compound; space group; case; functional; remark; result; experiment
TaSiC2; P3m1; -4.5% uniaxial strain along [11-20]; DFT (LDA); -; atomic volume 11.7 Å3/atom; -
trigonal PbZnSSe; P3m1; under uniaxial strain of +1.5% in the [1-100] direction; PBE+D3(BJ); -; atomic volume 25.4 Å3/atom; -
Sn2Ge3Si7; P3m1; -; SevenNet-0 (machine-learned potential); -; atomic volume 23.3 Å3/atom; -
orthorhombic Mo3ReS8; Imm2; under uniaxial strain of +0.75% in the [100] direction; PBE+D3(BJ); -; "lattice parameter a 3.157 Å; lattice constant b 24.05 Å; lattice constant c 5.444 Å; density 5.870 g/cm^3; mean NN distance 2.392 Å; shortest Mo nearest-neighbour distance 2.398 Å"; -
hexagonal TaNb2CN2; P-6m2; biaxial ε∥ = +1.5%, (0001) plane; PET-MAD-S 1.6 (machine-learned potential); -; "total energy per atom referenced to zero strain 9.822 meV per atom; mean in-plane stress (negative in compression) 9.065 GPa"; -
triclinic InAl2Sb3; P1; under uniaxial strain of +3% in the [001] direction; PET-OMAD-S (machine-learned potential); -; atomic volume 31.2 Å3/atom; -
chalcopyrite LiInSe2; -; -; PBE+D3(BJ); -; calculated E_gap 1.63 eV; LiInSe2 (Pna21): band gap = 2.85 eV
orthorhombic BiSc2F9; Cmmm; -; DFT-PBEsol; doubtful; effective mass of electrons 3.91 mₑ; -
trigonal MgCdZn2Te4; P3m1; -; MACE-MPA-0 (machine-learned potential); -; bulk modulus B 40 GPa; -
tetragonal ZrO2; P4_2/nmc; (110) biaxial strain, ε∥ = -3.6%, ε⊥ = 0; DFT-PBE; without LO-TO splitting; highest Γ-point phonon frequency 683 1/cm; unstrained ZrO2 (tetragonal, P42/nmc): highest zone-centre phonon = 648 cm⁻¹ (powder, Raman spectroscopy)
orthorhombic LiLaCdAs2; Pmmm; -; PET-OMat-S (machine-learned potential); without LO-TO splitting; highest Γ-point phonon frequency 327 1/cm; -
monoclinic PbNiCl4; C2/m; biaxial ε∥ = -3%, (100) plane; rev-vdW-DF2; -; atomic volume 23.4 Å3/atom; -